Computed values

HSE06 gives Ga2Se2S [Imm2, orthorhombic] a theoretical least direct gap of 2.28 eV and a theoretical band gap with spin-orbit coupling of 2.25 eV.
r2SCAN+U gives angelellite (Fe4O3(AsO4)2) a theoretical least direct gap of 2.42 eV.
HSE06 predicts that Sr2MgWO6 [I4/m] has a theoretical least direct gap of 4.50 eV and a theoretical band gap with spin-orbit coupling of 4.47 eV. Measurements on Sr2MgWO6 (I4/m) find an optical gap of 3.6 eV (onset of absorption, approximate) and an optical gap of 3.6 eV (at room temperature, from the onset of optical absorption).
HSE06 predicts that Ca2InOsO6 [P21/c, monoclinic] has a theoretical least direct gap of 2.42 eV and a theoretical band gap with spin-orbit coupling of 2.25 eV.
r2SCAN gives BaLu2Te4 [Pnma, orthorhombic] a theoretical least direct gap of 1.09 eV.
HSE06+D3 predicts that (CH3NH3)2ZnCl4 [Cmce, orthorhombic] has a theoretical least direct gap of 5.14 eV, a density of 1.87 g/cm³ and an energy above competing phases of 56 meV/atom.
HSE06 gives Mg2Ge3O8 [P4332, cubic] a theoretical least direct gap of 5.40 eV and a theoretical band gap with spin-orbit coupling of 5.36 eV.
r2SCAN0 predicts that K3Sc(BO3)2 [Pnnm, orthorhombic] has a theoretical least direct gap of 5.99 eV, a density of 2.92 g/cm³ and an energy above competing phases of -16 meV/atom.
HSE06 predicts that Ca4HfN4 [P-1] has a theoretical least direct gap of 2.27 eV, a theoretical band gap with spin-orbit coupling of 2.14 eV, a density of 4.34 g/cm³ and an energy above competing phases of -13 meV/atom.
HSE06 predicts that BaCaFeN2 [C2/m, monoclinic] has a theoretical least direct gap of 1.73 eV and a theoretical band gap with spin-orbit coupling of 1.70 eV.
HSE06 gives ZnIn2TeS3 [P2/m, monoclinic] a theoretical least direct gap of 1.65 eV.
HSE06 predicts that Y3IrO7 [Cmcm, orthorhombic] has a theoretical least direct gap of 1.73 eV.